Ge3Si3N8 [Cc, monoclinic] by MACE-MPA-0+D3(BJ) (machine-learned potential) => formation energy from the elements -0.74 eV atom⁻¹
Li2TaNbO6 [C2] by r²SCAN (remark: doubtful: it includes the strain energy of another functional's geometry) => formation energy from the elements -2.81 eV atom⁻¹
gallium aluminum arsenide (Ga2Al3As5) [R3m, rhombohedral] by DFT-LDA (remark: doubtful: it includes the strain energy of another functional's geometry) => formation energy from the elements -0.41 eV atom⁻¹
InAl3As2Sb2 [Fmm2, orthorhombic] by r²SCAN+D3(BJ) (remark: doubtful: it includes the strain energy of another functional's geometry) => formation energy from the elements -0.34 eV atom⁻¹
AlIn6As4Sb3 [Imm2, orthorhombic] by GGA-PBE (remark: doubtful: it includes the strain energy of another functional's geometry) => formation energy from the elements -0.16 eV atom⁻¹
cadmium zinc sulfide (CdZn2S3) [I-4m2, tetragonal] by GGA-PBE => formation energy from the elements -0.74 eV atom⁻¹
chalcopyrite CdSnAs2 [I-42d] by DFT-LDA => formation energy from the elements -0.07 eV atom⁻¹ [measured: formation enthalpy -60.7 kJ/mol]
beta-Ga2O3 [C2/m] by GGA-PBE => formation energy from the elements -1.84 eV atom⁻¹ [measured: formation enthalpy -2.24 eV/atom (298 K)]
NiAs-type CuSn by GGA-PBEsol => formation energy from the elements -0.07 eV atom⁻¹
SnPb4Te4S [C2/m, monoclinic] by GGA-PBEsol => formation energy from the elements -0.38 eV atom⁻¹
mercury zinc sulfide (HgZn4S5) [R3m, rhombohedral] by GGA-PBEsol => formation energy from the elements -0.67 eV atom⁻¹
scandium aluminum indium nitride (Sc5AlIn2N8) [P2, monoclinic] by PET-MAD-S 1.6+D3(BJ) (machine-learned potential) => formation energy from the elements -1.59 eV atom⁻¹
W2VNbS7Se [Pm, monoclinic] by r²SCAN (remark: doubtful: it includes the strain energy of another functional's geometry) => formation energy from the elements -0.91 eV atom⁻¹
SbSeI [Pnma] by r²SCAN (remark: doubtful: it includes the strain energy of another functional's geometry) => formation energy from the elements -0.42 eV atom⁻¹ [measured: formation enthalpy -77.31 kJ/mol, or -0.2671 eV/atom (powder, 298 K, electromotive force)]
ZnBi2Te4 [R-3m], sheet, 1 layer by MACE-MPA-0 (machine-learned potential) (remark: doubtful: it includes the strain energy of another functional's geometry) => formation energy from the elements -0.24 eV atom⁻¹
PtNiGeSi [Pmn2_1, orthorhombic] by GGA-PBE (remark: doubtful: it includes the strain energy of another functional's geometry) => formation energy from the elements -0.47 eV atom⁻¹